formula	symmetry	case	experiment	theory	remark	result
Na₂LiSe₃	Cm	-	-	r2SCAN+D3(BJ)-ATM	-	orientationally averaged electronic relative permittivity εr,∞ 4.982; orientationally averaged refractive index in the long-wavelength limit 2.232
Ca₂Bi₂O₇	P1̄	-	-	DFT (PBEsol)	doubtful	orientationally averaged electronic relative permittivity εr,∞ 4.992; orientationally averaged refractive index in the long-wavelength limit 2.234
SrPb₄Se₅	Immm	-	-	DFT (r2SCAN)	-	orientationally averaged electronic relative permittivity εr,∞ 12.64; orientationally averaged refractive index in the long-wavelength limit 3.555
Fr₃Cs₂HBr₄	C2/m	-	-	DFT (r2SCAN)	-	orientationally averaged electronic relative permittivity εr,∞ 2.569; orientationally averaged refractive index in the long-wavelength limit 1.603
Ca₂HfZrGe₂O₁₀	P1̄	-	-	DFT (PBEsol)	-	orientationally averaged electronic relative permittivity εr,∞ 3.895; orientationally averaged refractive index in the long-wavelength limit 1.974
BaSrCl₄	P4/mmm	1:1 superlattice	-	DFT (PBEsol)	-	orientationally averaged electronic relative permittivity εr,∞ 3.037; directionally averaged lattice thermal conductivity κL at 300 K 2.019 W m-1 K-1; phonon thermal conductivity κph in the plane normal to c at 300 K 2.125 W m-1 K-1; lattice contribution to the c-axis thermal conductivity at 300 K 1.807 W m-1 K-1; mean phonon thermal conductivity κph at 300 K, excluding phonon-isotope scattering 2.034 W m-1 K-1; orientationally averaged refractive index in the long-wavelength limit 1.743
Be₃Zn₃Te₄Se₂	P1	-	-	DFT (r2SCAN)	-	orientationally averaged electronic relative permittivity εr,∞ 6.956; orientationally averaged refractive index in the long-wavelength limit 2.638
Ga₂TaBiO₈	Cmmm	-	-	DFT (r2SCAN)	doubtful	orientationally averaged electronic relative permittivity εr,∞ 5.541; orientationally averaged refractive index in the long-wavelength limit 2.354
barium tritelluride (BaTe₃)	P4̄2₁m	-	-	DFT (r2SCAN)	doubtful	orientationally averaged electronic relative permittivity εr,∞ 10.40; orientationally averaged refractive index in the long-wavelength limit 3.224
AlPS₂Te₂	P1	-	-	DFT (r2SCAN)	-	orientationally averaged electronic relative permittivity εr,∞ 6.919; orientationally averaged refractive index in the long-wavelength limit 2.630
Rb₂TiBrCl₅	I4mm	-	-	DFT-LDA	-	orientationally averaged electronic relative permittivity εr,∞ 3.569; orientationally averaged refractive index in the long-wavelength limit 1.889; signed birefringence (nε − nω) 0.047
Al4Si4AsP3	Cm	-	-	SOGGA	doubtful	orientationally averaged electronic relative permittivity εr,∞ 10.68; orientationally averaged refractive index in the long-wavelength limit 3.268
TaNbAs₂O₁₀	Amm2	fixed TaNbV₂O₁₀ cell	-	N12	-	orientationally averaged electronic relative permittivity εr,∞ 3.753; orientationally averaged refractive index in the long-wavelength limit 1.937
K4Ta3NbO12	Im-3m	-	KTa0.75Nb0.25O3 (alloy, Pm-3m): refractive index 2.2587 (at 633 nm)	DFT (PBEsol)	-	orientationally averaged electronic relative permittivity εr,∞ 5.690; orientationally averaged refractive index in the long-wavelength limit 2.385; signed birefringence (nε − nω) 0.000
GaAl₃BP₅	R3m	(0001) biaxial strain, ε∥ = +2%, ε⊥ = 0	-	DFT (PBEsol)	doubtful	orientationally averaged electronic relative permittivity εr,∞ 9.650; orientationally averaged refractive index in the long-wavelength limit 3.106
Ca2TeF2	Fmmm	-	-	DFT (PBEsol)	doubtful: it relaxed to a cell whose proportions differ from the given one's by over 8%	orientationally averaged electronic relative permittivity εr,∞ 5.146; orientationally averaged refractive index in the long-wavelength limit 2.268
Li₂AlRhO₄	P2/m	-	-	N12	-	orientationally averaged electronic relative permittivity εr,∞ 4.635; orientationally averaged refractive index in the long-wavelength limit 2.153
Rb2NaAuO	P4/mmm	-	-	DFT (PBEsol)	doubtful	orientationally averaged electronic relative permittivity εr,∞ 4.987; orientationally averaged refractive index in the long-wavelength limit 2.233
Li₂InGaSe₄	I4̄	under an applied pressure of 6 GPa	-	r2SCAN+D4	-	orientationally averaged electronic relative permittivity εr,∞ 5.543; orientationally averaged refractive index in the long-wavelength limit 2.354; signed birefringence (nε − nω) 0.052
CsRbOsO₂F₄	Cm	-	-	DFT (r2SCAN)	-	orientationally averaged electronic relative permittivity εr,∞ 2.571; orientationally averaged refractive index in the long-wavelength limit 1.603
BaCaCdSe₃	Cmcm	-	-	r2SCAN+D3(BJ)	-	orientationally averaged electronic relative permittivity εr,∞ 5.488; orientationally averaged refractive index in the long-wavelength limit 2.343
Cd₄SeS₃	Amm2	-	CdSe0.25S0.75 (alloy, P63mc): refractive index 2.32 (film, transmission)	DFT (PBEsol)	doubtful	orientationally averaged electronic relative permittivity εr,∞ 6.279; orientationally averaged refractive index in the long-wavelength limit 2.506
Ba2LuBiO6	Fm-3m	-	-	DFT (r2SCAN)	-	orientationally averaged electronic relative permittivity εr,∞ 4.566; orientationally averaged refractive index in the long-wavelength limit 2.137; signed birefringence (nε − nω) 0.000
Hg₃Te₂I₂	I2₁3	-	-	DFT (r2SCAN)	-	orientationally averaged electronic relative permittivity εr,∞ 6.788; orientationally averaged refractive index in the long-wavelength limit 2.606; signed birefringence (nε − nω) 0.000